DFT results

Experimentally, Ni (Fm-3m) has a C12 of 150 GPa (fcc, single crystal), a C44 of 124.7 GPa (single crystal, 293 K, adiabatic) and an ordered moment of 0.6 μB (fcc, for Ni, 0 K, neutron diffraction). We ran DFT (PBEsol) on Ni and found that its C12 is 183.3 GPa, its C44 is 146.4 GPa and its largest atomic spin magnetic moment is 0.591 Bohr magnetons. As measured, Co (Fm-3m) has a C12 of 160 GPa (298 K), a C44 of 92 GPa (298 K) and a Poisson's ratio of 0.337 (β (fcc), 298 K). As measured, Co (P63/mmc) has a longitudinal speed of sound of 5.73 km/s (298 K). As measured, Co (cubic close-packed (fcc), nanocrystalline, Fm-3m) has an ordered moment of 1.8 μB (film, 21.6 nm, for Co, 300 K, SQUID magnetometry). As measured, Co (hcp, P63/mmc) has a transverse speed of sound of 3037 m/s (polycrystal). When Co (space group Fm-3m) is calculated with DFT (PBEsol), the C12 is 196.9 GPa, the C44 is 164.1 GPa, the largest atomic spin magnetic moment is 1.584 Bohr magnetons, the Poisson's ratio from the Hill-averaged bulk and shear moduli is 0.294, the polycrystalline P-wave velocity is 6.477 km/s and the polycrystalline transverse sound velocity is 3.496 km/s. Experiment gives Fe (Im-3m) a C12 of 140 GPa (α, 298 K), a C44 of 118 GPa (single crystal, 300 K), an ordered moment of 2.18 μB (for Fe, spin moment, 3d plus 4s, neutron diffraction), a Poisson's ratio of 0.286 (300 K), a longitudinal speed of sound of 5950 m/s (293 K) and a transverse speed of sound of 3.2 km/s (isotropic average). We ran DFT (PBE) on bcc Fe (space group Im-3m) and found that its C12 is 152.6 GPa, its C44 is 97.99 GPa, its largest atomic spin magnetic moment is 2.160 Bohr magnetons, its Poisson's ratio from the Hill-averaged bulk and shear moduli is 0.313, its polycrystalline P-wave velocity is 6.147 km/s and its polycrystalline transverse sound velocity is 3.206 km/s.